DFT results

| Formula | Space group | System | Method | Remark | Formation energy [eV atom⁻¹] | expt. |
|---|---|---|---|---|---|---|
| AlIn3Bi4 | P-43m, #215 | - | r2SCAN meta-GGA | doubtful: it includes the strain energy of another functional's geometry | -0.05 | - |
| NaAuBr2 | R-3m | - | r2SCAN meta-GGA | - | -0.87 | - |
| Ba2LaTaO6 | P4/mmm, #123 | - | DFT (PBEsol) | - | -2.94 | - |
| MnFe2CoB2 | Cmm2, #35 | - | DFT (PBEsol) | - | -0.37 | - |
| Zr3SnS8 | - | sheet | AM05 | - | -1.17 | - |
| InB2N3 | Fmm2, #42 | - | DFT-LDA | - | -0.99 | - |
| CsLiNb2Se6 | R32, #155 | - | revPBE | doubtful: it includes the strain energy of another functional's geometry | -0.63 | - |
| LiEuIr | Pnma, #62 | - | PBE+U | - | -0.09 | - |
| NbTiWSi6 | P2 | - | optB88-vdW | - | -0.31 | - |
| Na2HgGeO4 | Pmm2, #25 | - | MACE-MPA-0 (machine-learned potential) | - | -1.24 | - |
| CuMn4AlSe8 | F-43m, #216 | - | PET-OMat-S (machine-learned potential) | - | -0.50 | - |
| tungsten disulphide | - | sheet | DFT (PBEsol) | - | -0.73 | - |
| In3PAsSb | Cm | - | DFT (PBEsol) | doubtful: it includes the strain energy of another functional's geometry | -0.11 | - |
| tetragonal strontium disilicide | - | - | DFT (PBEsol) | - | -0.43 | formation enthalpy = -120.9 kJ/mol, or -0.4177 eV/atom (298 K, Knudsen effusion mass spectrometry and weight loss) |
| Cr4OS3Br4 | Pmm2 | - | rev-vdW-DF2 | - | -0.97 | - |
| Al3PAsSb | P3m1, #156 | - | DFT (PBEsol) | - | -0.32 | - |
| Sc3AlN4 | P-6m2, #187 | - | DFT (PBEsol) | - | -1.71 | - |
| ZnGeSi2P4 | I-4, #82 | - | PET-OMat-S (machine-learned potential) | - | -0.07 | - |
| Ba2VTeO6 | R-3m, #166 | - | PBE+U | - | -2.48 | - |
| BaMgTi2O6 | R3m, #160 | - | DFT (PBEsol) | - | -2.97 | - |
| PbSrSn2O6 | I-42m, #121 | - | PBE+D3 | doubtful: it includes the strain energy of another functional's geometry | -1.76 | - |
| PtSeTe | P-3m1 | P-3m1 order with 25% unlike pairs | PBE+D3(BJ) | - | -0.36 | - |
| HfWO4 | C2/m, #12 | - | DFT (PBEsol) | doubtful: it includes the strain energy of another functional's geometry | -2.63 | - |
| PdIn2 | R3m, #160 | - | DFT (PBEsol) | doubtful: it includes the strain energy of another functional's geometry | -0.21 | - |
| lanthanum tantalate | P-4m2, #115 | - | revPBE | doubtful: it includes the strain energy of another functional's geometry | -2.67 | - |
| silver aluminium telluride | P-3m1, #164 | - | rSCAN | doubtful: it includes the strain energy of another functional's geometry | -0.25 | - |
| LaTiNO2 | Pmma, #51 | - | SevenNet-l3i5 (machine-learned potential) | - | -2.69 | - |
| HfNbAlC | P-6m2 | P-6m2 order with 33% unlike pairs | RPBE | doubtful: it includes the strain energy of another functional's geometry | -0.66 | - |
| CrRe13B6 | P3m1, #156 | - | DFT (PBE) | - | -0.23 | - |
| Li2HgSn | F-43m, #216 | - | AM05 | - | -0.36 | - |
| L10 NiFe | - | input structure: Cmmm, No. 65 | DFT-LDA | - | -0.05 | - |
| VCrB7C | Pm, #6 | - | AM05 | - | -0.25 | - |